| compound | symmetry | system | theory | result | measured |
|---|---|---|---|---|---|
| monoclinic ordered Ge0.25Si0.75O2 | No. 12 | - | B3LYP | calculated direct band gap 6.414 eV | - |
| rhombohedral ordered LiMg0.5Zn0.5N | No. 160 | - | CAM-B3LYP | calculated direct band gap 5.780 eV | - |
| trigonal SrSbAsO6 | No. 149 | same cell size and shape as BaSbAsO6 | HSE06 | calculated direct band gap 4.809 eV | - |
| orthorhombic rubidium niobium selenide RbNbSe3 | No. 36 | - | HSE06 | calculated direct band gap 0.506 eV | - |
| orthorhombic indium niobium oxide InNbO4 | No. 63 | - | HSE06 | calculated direct band gap 5.277 eV | - |
| orthorhombic ordered Mg0.25Hg0.75S0.75Te0.25 | No. 31 | - | HSE06 | calculated direct band gap 1.155 eV | - |
| rhombohedral magnesium cadmium tungsten oxide MgCd2WO6 | No. 146 | +1.5% shear, axes [0001] and [11-20] | GW (G0W0 from HSE06) | calculated direct band gap 4.260 eV | - |
| AlSb | P42/mnm | - | LC-ωPBE | calculated direct band gap 5.492 eV | AlSb (cubic): smallest direct gap 2.3 eV (4.2 K, at the Γ point) |
| trigonal CdGeTeO6 | No. 149 | - | AK13 | calculated direct band gap 3.514 eV | - |
| chalcopyrite CuBSe2 | I-42d | -3% uniaxial strain along [110] | PBEsol | calculated direct band gap 1.465 eV | - |
| monoclinic Ba4PI4Br | No. 12 | -0.8% equibiaxial strain in (100) | revPBE0 | calculated direct band gap 3.160 eV | - |
| trigonal lithium titanium nitride Li2TiN2 | No. 164 | same cell size and shape as Li2HfN2 | HSE06 | calculated direct band gap 2.376 eV | - |
| BaSb2O6 | Pbam | - | HISS | calculated direct band gap 4.620 eV; mh* (harmonic average over directions) 1.382 m_e; Hill shear modulus 89.18 GPa; Hill-averaged Young's modulus 224.3 GPa; ν_VRH 0.258; speed of sound (longitudinal, polycrystalline) 6.438 km s⁻¹ | - |
| rhombohedral ordered Mg0.5Zn0.5O | No. 160 | under 6 GPa pressure | MGGAC | calculated direct band gap 2.459 eV | Mg0.5Zn0.5O (alloy, P63mc): band gap 4.5 eV (film) |
| monoclinic Ca2SiSe5 | No. 8 | - | MS-B86bl | calculated direct band gap 1.042 eV | - |
| KAuC2 | P42/mmc | - | HISS | calculated direct band gap 3.212 eV | - |